crystal & symmetry & system & functional & remark & result & experimental value \\
\hline
CdCsDySe3 & Cmcm & - & HSE06 & 4f levels left out & calculated band gap 3.11 eV & band gap = 2.51 eV (single crystal, (001) face) \\
Ba3CoS5 & I4/mcm & - & r2SCAN & - & net magnetic moment 0.00 μB per atom & - \\
CsF4Pd & P4/mbm & double counting: following, kelvin: 600 & PBEsol+DMFT at 600 K & - & magnetic ions' share of the states at the poorer edge of that gap 78 % & - \\
strontium stannate (SrSnO3) & Imma & - & r2SCANh & - & volume 13.1 Å³ per atom & SrSnO3 (Pnma): volume = 13.13 Å³/atom (diffraction) \\
Cl5CoTl3 & I4/mcm & - & PBE & - & volume 30.0 Å³ per atom & volume = 28.62 Å³/atom (diffraction) \\
EuLiO6Ti2 & R3 & - & r2SCAN & - & largest atomic moment 5.94 μB; magnetisation 0.58 T; lead of parallel spins over the best other order 1 meV per magnetic atom & - \\
gamma2-Al8Mn5 & - & - & r2SCAN & - & net magnetic moment 0.00 μB per atom & - \\
AgCaF6Fe & R-3 & - & r2SCAN & - & density 3.79 g/cm³; energy above competing phases 81 meV/atom; cohesive energy 4.42 eV/atom & - \\